First-principles data

crystal  symmetry  case  lab value  method  remark  theoretical VBM–CBM gap [eV]
HfVNb₂N₂  Amm2  -  -  optB86b-vdW  -  0.00
CrFe₅Al₄  P4/mmm  uniaxial [001] strain of +1.5%  -  DFT-PBEsol  -  0.00
Co₂AgCu₂  R3̄m  -  -  PBEsol+DMFT  -  0.00
B₆PBi₃Sb₂  P3m1  uniaxial [11̄00] strain of +0.8%  -  DFT (LDA)  -  0.00
V₂MoTe₆  C2/m  -  -  HSE06+D3(BJ)  -  0.00
InGaO₃ II  -  -  InGaO3 (β-Ga2O3 type, C2/m): band gap = 3.3 eV (approximate)  LAK  -  2.53
Mg3OSe2  Immm  -  -  TPSS  -  1.12
TiMnCo₄  F4̄3m  -  -  DFT-PBEsol  -  0.00
Ga2In5As2Sb5  R3m  -  -  DFT-HSE06  -  0.00
Ti3S4Te2  P-3m1  -2.25% biaxial strain in the (0001) plane, other dimensions held  -  HSE06+D3(BJ)  -  0.00
HgSb₂SeSCl₂  Cm  +1% isotropic strain within the (100) plane  -  DFT-PBEsol  doubtful: two programs disagree under PBEsol  0.70
NbAl₂  P6₄22  cell parameters taken from WAl₂  -  DFT-HSE06  -  0.00
Ba₆Bi₃N₂  I4/mmm  +2% [110] uniaxial strain, lateral dimensions fixed  -  DFT-HSE06  doubtful: it relaxed to a cell whose proportions differ from the given one's by over 8%  0.00
Rh2GeAs  Pmc21  -  -  HSE12  -  0.00
HgF  I4/mmm  at 1.5 GPa  -  HSE06+D3  doubtful: two programs disagree under rev-vdW-DF2  2.18
Sc₄FeZnAlGa  R3m  -  -  rev-vdW-DF2  -  0.00
HgZn₃S₂Se₂  R3m  -  -  DFT-HSE06  -  1.15
PtN₂O₂  R3̄m  uniaxial [11̄00] strain of -1.2%  -  DFT (LDA)  -  1.55
Mg₂GeO₄  I4̄2d  +3% isotropic strain within the (001) plane  Mg2GeO4 (spinel, Fd-3m): optical gap = 5.1 eV (film, spectroscopic ellipsometry)  SCAN  -  3.80
cinnabar CdTe  -  applied [112̄0]–[11̄00] shear of +1.5%  unstrained CdTe (F-43m): band gap = 1.56 eV (bulk)  B3PW91  doubtful  1.25
Sc₄ZrLi₅  P4/mmm  -  -  HSE12s  -  0.00
TaP  I41md  +1.6% uniaxial strain along [110]  unstrained TaP (I41md): band gap = 0 eV (metallic, no gap)  HISS+SOC  -  0.00
NiRh₇Pd₂  C2  +0.8% isotropic strain within the (001) plane  -  DFT-r2SCAN  -  0.00
Hf₂TiSe₆  C2/m  uniaxial [010] strain of -0.5%  -  DFT (LDA)  -  0.00